DFT results

We ran r²SCAN on rhombohedral ZnSiN2 (zinc silicon nitride) in No. 166 (ε_[0001] = +1.5%, uniaxial) and found that its computed energy band gap is 2.86 eV.

When B1 calcia (biaxially strained by -1.6% in the (111) plane) is calculated with GGA-PBEsol (remark: without LO-TO splitting), the maximum zone-center phonon frequency (no LO-TO splitting) is 291 cm⁻¹. When unstrained CaO (Fm-3m) is measured, the highest zone-centre phonon is 295 cm⁻¹ (infrared dielectric response).

When monoclinic AlVO4 (aluminum orthovanadate) in No. 13 is calculated with AM05 (remark: doubtful), the direction-averaged hole mass m_h (harmonic mean) is 0.998 mₑ.

When hexagonal Ta2GeB in No. 194 is calculated with PET-OMat-S (machine-learned potential), the compression modulus is 186 GPa.

When tetragonal RuTaZr in No. 107 is calculated with r2SCAN+SOC, the ΔE_f is -0.41 eV/atom.

We ran PET-OMat-S (machine-learned potential) on cubic AuCa2As in No. 225 and found that its average lattice thermal conductivity at 300 K is 1.283 W/m·K and its Tr(κ_L)/3 at 300 K with zero isotopic mass variance is 1.286 W/m·K.

We ran GGA-PBEsol on tetragonal LaOF (lanthanum oxide fluoride) in No. 129 (cell parameters taken from PrOF) (remark: without LO-TO splitting) and found that its maximum zone-center phonon frequency (no LO-TO splitting) is 525 cm⁻¹.

We ran GGA-PBEsol on cubic AlAuScLi in No. 216 and found that its electron band mass is 0.83 mₑ.

When Sr3CaCl4Br4 in Cm is calculated with r²SCAN, the electron band mass is 0.39 mₑ.

We ran r2SCAN+D3(BJ) on Li3PS4 in I-42m (on the lattice of Li3PSe4) and found that its computed energy band gap is 3.17 eV.

When cubic TaK3S4 in No. 217 is calculated with EV93, the one-third of the trace of the high-frequency dielectric tensor is 3.467, the direction-averaged n(0) is 1.862 and the Δn (n_e − n_o) is 0.000.

When orthorhombic ordered AlP0.6As0.4 in No. 44 (under 4 GPa) is calculated with r²SCAN, the d_max from As to its first coordination shell is 2.417 Å and the ΔV/V is -4.213 %.

We ran r²SCAN on cubic BiAgFr2Br6 in No. 225 and found that its ρ_calc is 5.596 g/cm3, its mean nearest-neighbour (NN) spacing is 3.071 Å, its unit-cell parameter a is 11.38 Å and its mean nearest-neighbour (NN) distance of bromine for a coordination number of 2 is 2.846 Å.

We ran GGA-PBEsol on LaZnSi in P63/mmc and found that its elastic stiffness c33 is 122.8 GPa, its elastic stiffness c44 is 63.94 GPa, its Poisson's ratio (Hill) is 0.205, its speed of sound (longitudinal, polycrystalline) is 5.302 km s⁻¹, its S-wave velocity of the polycrystalline material is 3.228 km s⁻¹ and its Debye temperature from elastic constants is 380.5 K.

When monoclinic ordered PbSi0.5Ge1.5 in No. 8 is calculated with GGA-PBEsol, the volume per atom is 27.6 Å³ per atom.

When rhombohedral SnZnPAs in No. 160 is calculated with PET-OMAD-S (machine-learned potential) (remark: without LO-TO splitting), the maximum zone-center phonon frequency (no LO-TO splitting) is 323 cm⁻¹.

We ran r²SCAN on orthorhombic BiCa2Sb2 in No. 71 (biaxially strained by -1.2% in the (100) plane) and found that its lowest Γ-point phonon frequency excluding acoustic modes (imaginary reported as negative) is 54.27 cm⁻¹.

When InGaS2 in P21/m is calculated with GGA-PBEsol, the volume per atom is 26.7 Å³ per atom.

When cubic SnTiCaBaO6 in No. 216 is calculated with r²SCAN (remark: doubtful), the direction-averaged hole mass m_h (harmonic mean) is 1.137 mₑ.

When tetragonal TaS (tantalum monosulfide) in No. 109 is calculated with r2SCAN+SOC, the volume per atom is 15.3 Å³ per atom.

We ran HISS on tetragonal InGa3Ba in No. 107 (cell parameters taken from BaGa3Al) and found that its computed energy band gap is 0.00 eV.

When h-boron nitride in No. 194 (under 2 GPa) is calculated with r2SCAN+rVV10 (remark: without LO-TO splitting), the maximum zone-center phonon frequency (no LO-TO splitting) is 1371 cm⁻¹. In experiments on BN (hexagonal, AA' stacking, P63/mmc) at ambient pressure, the highest zone-centre phonon is 1367 cm⁻¹ (infrared spectroscopy).

We ran r2SCAN+rVV10+SOC on hexagonal AlAuLa in No. 189 and found that its DOS near E_F (about ±0.2 eV) is 0.419 states/eV per atom.

We ran r²SCAN on orthorhombic Hf2Si3C5 in No. 44 and found that its volume per atom is 11.5 Å³ per atom.

When monoclinic PbZr2GeS6Se2 in No. 8 (under 1.5 GPa) is calculated with rVV10 (remark: without LO-TO splitting), the maximum zone-center phonon frequency (no LO-TO splitting) is 494 cm⁻¹.

When triclinic Sn2Ge2RuP4 in No. 1 is calculated with HSE06, the computed energy band gap is 1.40 eV.

When cubic MnSr2SO6 in No. 225 is calculated with r²SCAN (remark: not the ground state), the electron band mass is 0.38 mₑ.

We ran OFR2 on orthorhombic Cu2SiSe3 in No. 44 (cell parameters taken from Cu2SiS3) and found that its computed energy band gap is 0.00 eV.

We ran r²SCAN on BaCaBiF in P4/nmm (remark: without LO-TO splitting) and found that its maximum zone-center phonon frequency (no LO-TO splitting) is 221 cm⁻¹.

When Rb2BaSnI6 in R3 is calculated with SG4 (remark: doubtful: it includes the strain energy of another functional's geometry), the ΔE_f is -1.35 eV/atom.

We ran GGA-PBEsol on monoclinic Zn3Mg2Se3S2 in No. 8 and found that its S-wave velocity of the polycrystalline material is 2.389 km s⁻¹ and its Debye temperature from elastic constants is 282.9 K.

We ran GGA-PBEsol on monoclinic Hg4S2SeTe in No. 8 and found that its ρ_calc is 7.863 g/cm3, its lattice parameter b is 4.315 Å, its β (conventional cell) is 117.4 deg and its average distance from the Hg site to its 4 nearest neighbors is 2.646 Å.